First-principles data

B1 NaBr, -1% uniaxial strain along [110]
functional: PBEsol
V/N: 26 Å³ per atom
experimental value: unstrained NaBr (Fm-3m): volume = 26.65 Å³/atom (305 K, diffraction)

AgBi3S6 (space group P-1), +1.6% uniaxial strain along [010]
functional: MN12-SX
calculated VBM–CBM gap: 0.0 eV

AlBNP (space group Pmm2, #25), -2.4% uniaxial strain along [001]
functional: LDA
V/N: 11 Å³ per atom

SrPtZn2 (space group R3m, #160)
functional: HSE06
remark: doubtful: it includes the strain energy of another functional's geometry
formation energy from the elements: -0.6 eV/atom

BaZnGe3 (space group I4mm, #107)
functional: PBEsol
remark: doubtful
Drude ħω_p (c-axis component): 2.256 eV
ρλ along the c-axis: 64.94 10⁻¹⁶ Ω m²

Mg2LaZn2 (space group I4/mmm, #139)
functional: PBEsol
calculated VBM–CBM gap: 0.0 eV

ordered Ga0.5Al0.5Te (space group Pnma, #62)
functional: DD-r²SCANH
calculated lowest direct band-gap energy E_dir: 2.056 eV

WC-type ZrSe
functional: PET-MAD-S 1.6 (machine-learned potential)
lowest q = 0 optical phonon frequency ν_opt (minus sign if imaginary): 223.7 cm-1

NiIn2 (space group I4/mcm, #140)
functional: TM
V/N: 18 Å³ per atom

HfPtS2 (space group R-3m, #166)
functional: r²SCAN+SOC
V/N: 20 Å³ per atom

chalcopyrite MgSiN2, at 20 GPa
functional: r2SCAN
change in cell volume: -8.835 %

TiCoNiAl (space group F-43m)
functional: OFR2
magnetization M: 0.4 μB per atom